With DFT (PBEsol), we obtain for Hf$_{2}$GaC (space group P6$_{3}$/mmc) a frequency of the lowest Γ-point optical mode (negative values denote imaginary frequencies) of 52.69 cm-1.
With DFT (PBEsol), we obtain for Ba$_{2}$CaSbBr$_{2}$Cl (space group P4/mmm) an electron effective mass m* of 0.39 mₑ.
Calculations on Cs2LiAlCl6 (space group P-3m1) with r2SCAN-L yield an electron effective mass m* of 0.64 mₑ.
Calculations on CuO (space group Pca21) (on the lattice of SnO) with DFT (r2SCAN) yield a magnetic moment of 0.45 μ_B/atom.
With DFT (PBEsol), we obtain for Sr$_{2}$EuCaMg$_{2}$ (space group I4/mmm) (remark: not the ground state) a C13 of 16.05 GPa, a C33 of 22.97 GPa, a C44 of 19.88 GPa, a largest local spin magnetic moment μ$_{spin}$ of 6.976 Bohr magnetons, an isotropic Poisson ratio (VRH) of 0.248 and a polycrystalline longitudinal elastic wave velocity v$_{l}$ of 3.330 km s⁻¹.
Calculations on Au$_{2}$Cu$_{2}$SnSb (space group I4mm) ((001) plane strained biaxially by +2%) with DFT (PBEsol) (remark: doubtful) yield a strain energy per atom of 3.410 meV/atom.
Calculations on InGaAl4P2As4 (space group Cm) (+1% biaxial strain in the (100) plane) with DFT (PBEsol) yield an ε$_{s}$ of 12.6.
Calculations on Hf$_{3}$ZrTi$_{2}$Au$_{3}$Cu$_{3}$ (space group Cmm2) with DFT (PBEsol) (remark: doubtful: it relaxed to a cell whose proportions differ from the given one's by over 8%) yield a V/N of 16.9 A^3/atom.
Experimentally, unstrained NiSn (P63/mmc) has a volume of 18.18 Å³/atom (diffraction). With PET-MAD-S 1.6 (machine-learned potential), we obtain for NiSn (space group P6$_{3}$/mmc) (-1.5% [0001] uniaxial strain) a V/N of 16.9 A^3/atom.
Calculations on Zr3InB (space group Pm-3m) with PET-MAD-S 1.6 (machine-learned potential) yield a V/N of 20.3 A^3/atom.
Calculations on ordered In0.25Ga0.25Al0.5Sb0.75As0.25 (space group Cm) with DFT (PBEsol) yield a polycrystalline longitudinal elastic wave velocity v$_{l}$ of 4.335 km s⁻¹, an aggregate shear-wave velocity V$_{S}$ of 2.425 km s⁻¹ and a Debye temperature from elastic constants of 263.0 K.
With hybrid DFT (HSE06), we obtain for Nb$_{4}$CP$_{2}$N (space group P$\bar{3}$m1) a calculated electronic band gap of 0.00 eV.
With vdW-DF2, we obtain for RuRh$_{3}$ (space group Pmmm) (remark: doubtful) a mean magnitude of the group velocity on the Fermi surface of 3.781 10⁵ m/s.
With DFT (r2SCAN), we obtain for Tl$_{3}$Cd$_{2}$Cl$_{7}$ (space group I4/mmm) (remark: without LO-TO splitting) a highest Γ-point phonon frequency of 257 cm-1.
Calculations on Ti$_{2}$MoCu (space group Fm$\bar{3}$m) with v2-sregTM yield a mean density of states in a window of roughly ±0.2 eV centred on E$_{F}$ of 0.794 states/eV per atom and a mean magnitude of the group velocity on the Fermi surface of 3.615 10⁵ m/s.
Calculations on InAl$_{3}$SbAs$_{3}$ (space group Pm) with r2SCAN+SOC (remark: doubtful: it includes the strain energy of another functional's geometry) yield a formation energy from the elements of -0.46 eV/atom.
With PET-OMAD-S (machine-learned potential), we obtain for ordered Ta0.75Nb0.25As0.25Sb0.75 (space group Cm) a modulus of rigidity (Hill average) of 71.64 GPa, an aggregate Young's modulus Y (VRH) of 185.5 GPa, an isotropic Poisson ratio (VRH) of 0.295, a polycrystalline longitudinal elastic wave velocity v$_{l}$ of 4.671 km s⁻¹, an aggregate shear-wave velocity V$_{S}$ of 2.520 km s⁻¹ and a Debye temperature from elastic constants of 309.6 K.
With rVV10, we obtain for BaTaNbO$_{6}$ (space group Cm) (+0.75% [001] uniaxial strain) a calculated electronic band gap of 3.64 eV.
With PET-OMat-S (machine-learned potential), we obtain for BaSrBiVO6 (space group R3) (remark: without LO-TO splitting) a highest Γ-point phonon frequency of 703 cm-1.
With WC, we obtain for KBaSb (space group F$\bar{4}$3m) a formation energy from the elements of -0.76 eV/atom.
With SevenNet-l3i5 (machine-learned potential), we obtain for Al$_{4}$NP$_{2}$Sb (space group P$\bar{4}$m2) a formation energy from the elements of -0.46 eV/atom.
With GFN1-xTB (tight binding), we obtain for In2Al4P5As (space group P3m1) a bulk elastic modulus of 68 GPa.
Calculations on Nb5Pd (space group Cmmm) (+2% biaxial strain in the (010) plane) with DFT (PBEsol) yield a V/N of 17.3 A^3/atom.
With DFT-LDA, we obtain for YbAgRuSi$_{2}$ (space group F222) (remark: doubtful: it includes the strain energy of another functional's geometry) a ΔH$_{mix}$ relative to YbRu$_{2}$Si$_{2}$ (I4/mmm) and YbAg$_{2}$Si$_{2}$ (I4/mmm) of 91.10 meV/atom.